{"formula": "BaSb2", "sg": "#141", "xc": "GGA-PBEsol", "DOS near EF (about ±0.4 eV) [states/eV per atom]": 0.505}
{"formula": "Sr2Cu3ZnSn4", "sg": "#21", "case": "substitutional Bi on the Sn site (site 1 of 3), site fraction 1/12", "xc": "r2SCAN+SOC", "remark": "doubtful: it includes the strain energy of another functional's geometry", "ΔE_sub [eV]": 0.36}
{"formula": "NaO (11-20) surface", "sg": "#194", "case": "5.5 Å thick film", "xc": "HSE", "E_vac − E_CBM [eV]": 1.23}
{"formula": "Sr2InNbO6", "sg": "P21/c", "case": "(010) surface, 11.5 Å film", "xc": "HISS", "IP [eV]": 7.31}
{"formula": "La3ScO6", "sg": "#36", "case": "substitutional H on the O site (site 1 of 4), site fraction 1/24", "xc": "r²SCAN", "total spin moment ms of the cell [Bohr magnetons]": 1, "highest spin magnetic moment among all atomic sites [Bohr magnetons]": 0.103}
{"formula": "ordered Hf0.5Zr0.5I2Cl", "sg": "#5", "xc": "r2SCAN+D3(BJ)", "formation energy from the elements [eV/atom]": -1.56}
{"formula": "LiAlSiGeO6", "sg": "#3", "xc": "rigid-ion Morse (force field)", "highest phonon frequency at q = 0 for the cell used in the calculation [cm^-1]": 1072}
{"formula": "Ba3LaO4 (010) surface", "sg": "#12", "case": "9.4 Å thick film", "xc": "HSE", "DOS near EF (about ±0.2 eV) [states/eV per atom]": 0.290}
{"formula": "M-fergusonite LuNbO4", "case": "substitutional Mn on the Nb site, doped with 25% manganese", "xc": "HSE", "lattice constant a [angstrom]": 7.333, "unit-cell edge length b [angstrom]": 10.92, "c-axis length [angstrom]": 5.155, "⟨dNN⟩ (dopant site, 4-fold coordination) [angstrom]": 1.700, "volume change per atom [%]": -0.621}
{"formula": "PbRuTeO6", "sg": "#149", "xc": "PBE0", "computed widest band gap in the vicinity of the Fermi level [eV]": 2.231, "computed electronic gap between occupied and empty levels [eV]": 2.231, "highest spin magnetic moment among all atomic sites [Bohr magnetons]": 1.539}
{"formula": "wurtzite CdO", "sg": "P63mc", "observed": "CdO (cubic, Fm-3m): formation enthalpy -258.4 kJ/mol (298 K)", "xc": "r²SCAN", "remark": "doubtful: it includes the strain energy of another functional's geometry", "formation energy from the elements [eV/atom]": -1.18}
{"formula": "HfPd6Zn5", "sg": "Cmmm", "xc": "PET-OMat-S (machine-learned potential)", "lowest zone-centre optic mode frequency (negative when imaginary) [cm^-1]": 81.82}
{"formula": "Ir2PtNiAl4", "sg": "#99", "case": "substitutional Zn on the Ir site (8-fold site), site fraction 1/8", "xc": "OFR2", "DOS near EF (about ±0.4 eV) [states/eV per atom]": 0.305}
{"formula": "CaTa4O11", "sg": "#182", "xc": "HSE", "formation energy from the elements [eV/atom]": -3.06}
{"formula": "ordered PbSe0.5Te0.5 (100) surface", "sg": "#31", "case": "4.5 Å thick film", "observed": "bulk PbSe0.5Te0.5 (alloy, Fm-3m): band gap 0.3 eV (300 K, optical gap)", "xc": "HSE", "computed Eg [eV]": 1.82}
{"formula": "ordered AlAs0.5Sb0.5", "sg": "#26", "xc": "GGA-PBEsol", "formation energy from the elements [eV/atom]": -0.25}
{"formula": "YbNiAl (10-10) surface", "sg": "#189", "case": "22.8 Å thick film", "xc": "BEEF-vdW", "workfunction [eV]": 3.05}
{"formula": "Al3Sc6In2GaN12", "sg": "#2", "xc": "rev-vdW-DF2", "formation energy from the elements [eV/atom]": -1.35}
{"formula": "BaCaCdAs2 (100) surface", "sg": "#36", "case": "8.8 Å thick film", "xc": "HSE", "average nearest-neighbor distance [angstrom]": 2.814, "z_max − z_min of the slab's atomic positions [angstrom]": 6.978, "separation of the closest pair of atoms [angstrom]": 2.615}
{"formula": "MoCoNi2 (100) surface", "sg": "#139", "case": "3.5 Å thick film", "xc": "r²SCAN", "workfunction [eV]": 4.75}
{"formula": "CoTeBr", "sg": "#12", "xc": "DFT-LDA", "remark": "doubtful: the gap is so narrow that the bands may be inverted", "electron effective mass m* [mₑ]": 0.55}
{"formula": "kesterite Cu2ZnSnS4", "case": "substitutional Ca on the Zn site, site fraction 1/4", "xc": "MACE-MPA-0 (machine-learned potential)", "ΔE_sub [eV]": -1.73}
{"formula": "Ba2CuTeO6", "sg": "#139", "xc": "GGA-PBEsol", "remark": "doubtful: two programs disagree under PBEsol", "spin polarization near the Fermi level [%]": -33.97}
{"formula": "BaSr2Zn", "sg": "#12", "case": "substitutional In on the Zn site, site fraction 1/8", "xc": "r2SCAN+SOC", "DOS near EF (about ±0.4 eV) [states/eV per atom]": 0.958}
{"formula": "InGa2P3", "sg": "C2", "xc": "HISS+SOC", "computed Eg [eV]": 2.51}
{"formula": "Ta2Nb4Al7", "sg": "R-3m", "xc": "SevenNet-l3i5 (machine-learned potential)", "formation energy from the elements [eV/atom]": -0.31}
{"formula": "ordered ZnS0.375Se0.375Te0.25", "sg": "#156", "case": "neutral Se on the Te site (site 1 of 2), vs. pure elements, 48 atoms/cell", "xc": "PET-OMat-S (machine-learned potential)", "formation energy [eV]": -0.73}
{"formula": "Mo3ReS6Te2", "sg": "#25", "case": "neutral Te on the S site (site 3 of 3), vs. pure elements, 24 atoms/cell", "xc": "HSE06+D3(BJ)", "remark": "doubtful: it includes the strain energy of another functional's geometry", "formation energy [eV]": 0.84}
{"formula": "MnAuAg", "sg": "#107", "xc": "SevenNet-0 (machine-learned potential)", "atomic volume [Å³ per atom]": 17.0}
{"formula": "Zr6CuAs2 (10-10) surface", "sg": "#189", "case": "6.4 Å thick film", "xc": "r2SCAN+SOC", "computed Eg [eV]": 0.00}
{"formula": "ordered GaAs0.5Sb0.5", "sg": "#1", "case": "neutral Sb vacancy (site 4 of 4), simulation box of 48 atoms", "xc": "r²SCAN", "computed electronic gap between occupied and empty levels [eV]": 0.000}
{"formula": "SnGe", "sg": "P-1", "case": "neutral Sn vacancy (site 2 of 3), 24-atom cell", "xc": "revTPSS", "DOS near EF (about ±0.4 eV) [states/eV per atom]": 0.140}